Simulation summary

AgScF6 (P-1) | r2SCAN+rVV10 | volume 13.3 A^3/atom
HfLiRbSe3 (Cmcm) | DFT-r2SCAN | volume 25.8 A^3/atom
Ni2Na2KN2 (P4/mbm) | r2SCAN+rVV10 | volume 17.0 A^3/atom
thallous fluoride (F-43m) | r2SCAN+rVV10 | volume 26.6 A^3/atom; vs measured: TlF (Pma2): volume 21.63 Å³/atom (diffraction)
pyrargyrite (silver thioantimonite) | DFT-r2SCAN | volume 22.8 A^3/atom; vs measured: volume 21.91 Å³/atom (diffraction)
ZrTaCN (P4/mmm) | DFT-r2SCAN | volume 11.7 A^3/atom
L12 Rh3Ti | DFT-r2SCAN | volume 13.9 A^3/atom; vs measured: volume 13.96 Å³/atom (diffraction)
AuYBa2O6 (Fm-3m) | DFT-r2SCAN | volume 14.8 A^3/atom
Ga5Sr5Si3H2 (R3m) | DFT-r2SCAN | volume 22.9 A^3/atom
monoclinic HfO2 (P21/c) | DFT-r2SCAN | volume 11.5 A^3/atom; vs measured: volume 11.53 Å³/atom (diffraction)
Zr2TcAu (P4/mmm) | DFT-r2SCAN | volume 18.8 A^3/atom
Pd2SrP4 (I4/mmm) | DFT-r2SCAN | volume 19.5 A^3/atom